Rb2CrF6 [Fm-3m] by LAK → largest single-site spin moment (m_max) 2.075 μB
Mg3MnO4 [C2/m] by PBE → largest single-site spin moment (m_max) 4.369 μB
C [Fmmm], neutral C interstitial (C(i)), 24-atom cell by r2SCAN+rVV10 → largest single-site spin moment (m_max) 0.189 μB
Zr2VWS8, isolated sheet by PBEsol (remark: not the ground state; doubtful) → largest single-site spin moment (m_max) 0.949 μB
GdPtBi [F-43m] by PBE → largest single-site spin moment (m_max) 6.951 μB; vs experiment: ordered moment 7.6 μB (half-Heusler (MgAgAs type), for Gd, 0 K, neutron powder diffraction)
hausmannite (Mn3O4) by PBE (remark: not the ground state) → largest single-site spin moment (m_max) 3.783 μB; vs experiment: ordered moment 4.65 μB (for Mn, the largest, on the Mn²⁺ site, at 4.2 K, by neutron diffraction)
MnNiP [P-62m] by HSE06 → largest single-site spin moment (m_max) 3.572 μB
LiCoF4 [P21/c], (010) surface, 4.8 Å film by PBE (remark: not the ground state) → largest single-site spin moment (m_max) 3.049 μB
Bi4V4O15Cl [P1] by LDA+U → largest single-site spin moment (m_max) 0.964 μB
wurtzite AlN [P63mc], neutral Al interstitial (Al(i)), under +1% of biaxial strain in the (0001) plane, 36-atom cell by r2SCAN+D3(BJ) → largest single-site spin moment (m_max) 0.044 μB
Ge3Si3N8 [P31c], neutral Si vacancy, 28-atom cell by PBEsol (remark: doubtful: differences from other cells or methods may come from unequal k-meshes, smearings or other settings) → largest single-site spin moment (m_max) 0.339 μB
otavite (CdCO3), substitutional B impurity at the C site (BC), 25% B by mBJ → largest single-site spin moment (m_max) 0.327 μB
GdAlO3 [R-3c] by PW91 → largest single-site spin moment (m_max) 6.921 μB; vs experiment: GdAlO3 (Pnma): ordered moment 6.1 μB (for Gd, below 0.83 of the Néel temperature, neutron diffraction)
WSe2, neutral W-on-Se antisite in a sheet, 36-atom cell by PBE → largest single-site spin moment (m_max) 1.103 μB
MgTaNbO6 [P-421m], substitutional W impurity at the Nb site (WNb), 1 in 4 by r2SCAN+D3(BJ)-ATM (remark: doubtful: differences from other cells or methods may come from unequal k-meshes, smearings or other settings) → largest single-site spin moment (m_max) 0.233 μB
Zr2N2S [P63/mmc], neutral Zr vacancy (VZr), 40-atom cell by PBEsol → largest single-site spin moment (m_max) 0.366 μB